Calculated properties

monoclinic K3BiBr3Cl3 (Pc) by r²SCAN+rVV10 -> E_form -1.72 eV/atom
monoclinic V3O3F2 (C2/c) by r²SCAN+U -> E_form -2.65 eV/atom
hexagonal U2Hf (P6/mmm), nonmagnetic calculation by r²SCAN -> E_form 0.09 eV/atom
NaLi(BF4)2 (C2/m) by r²SCAN -> E_form -3.18 eV/atom
hexagonal LaRu3Ge2 (P6/mmm) by r²SCAN -> E_form -0.46 eV/atom
hexagonal Pt2Al3 (P63/mmc) by r²SCAN -> E_form -0.91 eV/atom; vs experiment: Pt2Al3 (P-3m1): formation enthalpy -475 kJ/mol, or -0.9846 eV/atom (quoted from the de Boer and Pretorius compilations)
RbPrTe4 (P4/nbm) by GGA-PBE -> E_form -0.96 eV/atom
orthorhombic CsLiHg2S3 (Pmm2) by r²SCAN+rVV10 -> E_form -0.76 eV/atom
trigonal Ni2InGa2 (P-3m1) by r²SCAN -> E_form -0.29 eV/atom
LaBC3 (Pbam) by GGA-PBE -> E_form -0.23 eV/atom
rhombohedral Fe2Mo3O12 (R32) by r²SCAN+U -> E_form -1.82 eV/atom; vs experiment: Fe2Mo3O12 (P21/c): formation enthalpy -702 kcal/mol (298 K)
AlSiSe (R-3m) by r²SCAN+rVV10 -> E_form -0.57 eV/atom
rhombohedral ScMoO3(PO4) (R3) by r²SCAN+U -> E_form -2.67 eV/atom
triclinic TlMnO(OH)3 (P-1) by r²SCAN+U+rVV10 -> E_form -1.24 eV/atom
hexagonal GdRu3B2 (P6/mmm) by r²SCAN -> E_form -0.48 eV/atom
monoclinic Zr2Te3I (P21/m) by r²SCAN+rVV10 -> E_form -1.06 eV/atom
orthorhombic Mg2NbN3 (Cmc21) by HSE -> E_form -1.06 eV/atom
(SCl3)(ICl4) (Cm) by r²SCAN+rVV10 -> E_form -0.32 eV/atom
EuMgPBr (R-3m) by r²SCAN+rVV10 -> E_form -1.57 eV/atom
tetragonal K7CuF9 (P4/mmm) by r²SCAN -> E_form -2.76 eV/atom
triclinic Cs3NiO2(O2) (P-1) by r²SCAN+U -> E_form -1.18 eV/atom
Li2TiSiO5 (P-1) by r²SCAN -> E_form -2.89 eV/atom
BaZnF4 (Cmc21) by r²SCAN0 -> E_form -3.52 eV/atom
hexagonal Li2AuBi (P63/mmc) by r²SCAN -> E_form -0.43 eV/atom
SrGe(BO3)2 (P21/c) by r²SCAN -> E_form -2.49 eV/atom
orthorhombic ThB (Cmcm) by r²SCAN -> E_form -0.33 eV/atom
triclinic PBr2Cl (P-1) by r²SCAN+rVV10 -> E_form -0.55 eV/atom
cubic Li2PtSb (F-43m) by r²SCAN -> E_form -0.73 eV/atom
HSBr (P21) by r²SCAN+D4 -> E_form -0.05 eV/atom
orthorhombic CaSc3ZrSi5 (Ama2) by GGA-PBE -> E_form -0.75 eV/atom
CaSO4 (I-42m) by GGA-PBE -> E_form -2.16 eV/atom; vs experiment: CaSO4 (Cmcm): formation enthalpy -1434.5 kJ/mol (298 K, anhydrous)
β-TeO3 by r²SCANh -> E_form -0.92 eV/atom; vs experiment: formation enthalpy -348 kJ/mol, or -0.902 eV/atom (298 K)